fcc Pd / DFT-PBE / mean atomic volume 15.3 Å³/atom; vs expt.: volume 14.71 Å³/atom (diffraction)
YScAl2N4 (space group Cm) / MACE-MPA-0 (machine-learned potential) / mean atomic volume 11.4 Å³/atom
InAl₂N₂Sb (space group Imm2) / DFT-PBEsol / mean atomic volume 16.5 Å³/atom
Ni₂MnFe (space group P6̄m2), (1+1) SL / PW91 / mean atomic volume 11.0 Å³/atom